Calculated properties

compound & space group & functional & remark & result & experimental value \\
\hline
CaCe2I6 & C2/m & r2SCAN+rVV10 & - & formation energy per atom -1.64 eV atom⁻¹ & - \\
trigonal Ca3I2N2Sr & No. 156 & r²SCAN & - & basal-plane hole effective mass 10 m₀; hole effective mass along [001] 17 m₀ & - \\
orthorhombic CaF11Zr2 & No. 72 & r²SCAN & - & density of states at the Fermi level 0.72 per eV per atom & - \\
tetragonal Cs2F4O2Os & No. 139 & r²SCAN & - & closest Os–O contact distance 1.74 angstrom; closest Os–F contact distance 1.98 angstrom; closest Cs–F contact distance 3.20 angstrom & - \\
orthorhombic RhScZr2 & No. 71 & r²SCAN & - & ⟨q_Bader⟩(Sc) 1.42 e; ⟨q_Bader⟩(Zr) 0.45 e; ⟨q_Bader⟩(Rh) -2.31 e & - \\
triclinic Au3CuPd8 & No. 1 & r²SCAN & - & formation energy per atom -0.06 eV atom⁻¹ & - \\
triclinic Mn9O13Zn2 & No. 2 & r2SCAN+U & - & average electron effective mass 2.80 m₀ & - \\
TlTaS4 & C2/c & r2SCAN+rVV10 & - & shortest S–S distance 2.07 angstrom; closest Ta–S contact distance 2.41 angstrom; closest Tl–S contact distance 3.16 angstrom & - \\
Hf3NiRhAuAl3 & P-6 & r²SCAN & metallic, and in good metals electrons carry most of the heat & K/G 1.94; longitudinal acoustic velocity 5.00 km/s; transverse wave speed cT 2.77 km/s; average sound velocity 3.08 km/s; Debye temperature θD 358 K; κ_min 0.89 W m-1 K-1 & - \\
orthorhombic Mo5Nb3 & No. 44 & r²SCAN & - & mean Nb Bader volume 15.0 Å³; mean Mo Bader volume 17.3 Å³ & - \\
monoclinic La2MoO6 & No. 15 & r²SCAN & - & calculated energy gap 2.74 eV & La2MoO6 (I-42m): band gap = 3.65 eV (powder, absorption edge from reflection spectrum) \\
orthorhombic As4BaNi2 & No. 71 & r²SCAN & - & real dielectric function ε1(633 nm) -0.68; ε2 at 633 nm 18 & - \\
tetragonal Au4BiMn & No. 123 & r²SCAN & - & worst-axis ρ0λ 17.7 ×10⁻¹⁶ Ω m²; current spin polarisation P 15 % & - \\
cubic NNbZr3 & No. 221 & r²SCAN & - & formation energy per atom -0.75 eV atom⁻¹ & - \\
orthorhombic BaClI & No. 62 & r2SCAN+rVV10 & - & number of electrons in occupied 5p states per Ba atom 6.0; centre of gravity of the occupied Ba 5p states with respect to the top of the valence band -11.68 eV; number of electrons in occupied 5p states per I atom 5.7; centre of gravity of the occupied I 5p states with respect to the top of the valence band -1.01 eV; number of electrons in occupied 3p states per Cl atom 5.8; centre of gravity of the occupied Cl 3p states with respect to the top of the valence band -2.19 eV & - \\
rhombohedral CaPd4Sn2Zn & No. 166 & r²SCAN & - & shear modulus 28.4 GPa; Young's modulus E 75.7 GPa; Poisson's ratio ν 0.33; density 8.71 g/cc; bulk modulus B 56.2 GPa; A^U 2.1 & - \\